DFT results

r2SCAN predicts that MnPt6Cu (Fm-3m) has an E_form of -0.3 eV per atom.
G₀W₀@HSE06 gives CdVF4 (P21/c) (start: HSE06) a HSE06+G0W0 band gap of 3.35 eV, a smallest same-spin direct gap from G0W0 on top of HSE06 of 3.39 eV, an exchange splitting of the conduction band minimum from G0W0 on top of HSE06 of 0.09 eV and an energy separation between spin-up and spin-down valence band maxima from one-shot GW on HSE06 of 4.92 eV.
r2SCAN with spin-orbit coupling predicts that Cs4Sn3Br12 (R-3m) (temperature: 300, doping: 20) has an n-type conductivity mass at room temperature and a doping level of 10²⁰ cm⁻³ of 0.61 m_0, a (S²σ)_max for electron doping (CRTA, τ = 10 fs, T = 300 K) of 7.6 μW/(cm K²), a doping-optimised n-type power factor along the most favourable axis at room temperature for a 10 fs scattering time of 11.3 μW/(cm K²), a hole conductivity effective mass m*_c (p = 10²⁰ cm⁻³, T = 300 K) of 0.76 m_0, a maximum p-type power factor at room temperature (τ = 10 fs) of 19.8 μW/(cm K²) and a p-type PF_max (best axis, 300 K, τ = 10 fs) of 21.4 μW/(cm K²).
HSE06 predicts that WSe2 (R3m) has a calculated electronic band gap of 1.7 eV. As measured, WSe2 (2H, P63/mmc) has a band gap of 1.3 eV (time-resolved ARPES).
r2SCAN gives Ag2ZnSiO4 (Pc) a crystal density of 5.97 g cm⁻³, an E_compound − E_competing phases of 15 meV/atom and a cohesive energy per atom of 4.51 eV per atom.
r2SCAN gives Cs2Fe2AuO3 (R32) a calculated electronic band gap of 1.9 eV.
HSE06 predicts that NaHfON (R3m) has a calculated E_g^dir of 5.19 eV.
r2SCAN predicts that Ag7Ge2Cl11 (C2/m) has an E_form of -0.7 eV per atom.
r2SCAN predicts that NaGa3P2S2 (P-4m2) has a total magnetic moment per atom of 0.0 μB/atom.
r2SCAN+rVV10 predicts that TlBiSeI2 (P21/m) has an E_exfol of 11.7 meV/Å^2.
r2SCAN+rVV10 gives PaO2F (P-3m1) a total magnetic moment per atom of 0.0 μB/atom.
r2SCAN gives Ra2BaPoO6 (C2/m) an E_form of -2.2 eV per atom.
r2SCAN gives LaFeNi4 (P63/mmc) a total magnetic moment per atom of 0.7 μB/atom.
r2SCAN+rVV10 predicts that FeSeI (I212121) has an E_form of -0.2 eV per atom.
PBE predicts that TmNi4Be4 (I4/mmm) (remark: 4f moments left out) has a total magnetic moment per atom of 0.0 μB/atom.
r2SCAN gives CsTlSr2Cl6 (I4/mmm) a crystal density of 4.06 g cm⁻³ and a cohesive energy per atom of 3.73 eV per atom.
HSE06 predicts that NaAgS (P4/nmm) has a calculated electronic band gap of 1.3 eV.
r2SCAN+D4 predicts that CNSBr (P21) has a volume per atom of 23 Å³ per atom.
r2SCAN+rVV10 predicts that RbAgPo (Pnma) has a K_0 of 31 GPa.
PBE predicts that CaCuN (P42/mmc) has a total magnetic moment per atom of 0.0 μB/atom.
r2SCAN+U+rVV10 predicts that BeMnCl4 (Cmcm) has an E_form of -1.6 eV per atom.
r2SCAN gives RbLiLu2O4 (R3m) a volume per atom of 14 Å³ per atom.
PBE predicts that TlLuO2 (P63/mmc) has a total magnetic moment per atom of 0.0 μB/atom.
r2SCAN+rVV10 predicts that RbAuBrCl2 (P4/m) has a volume per atom of 29 Å³ per atom.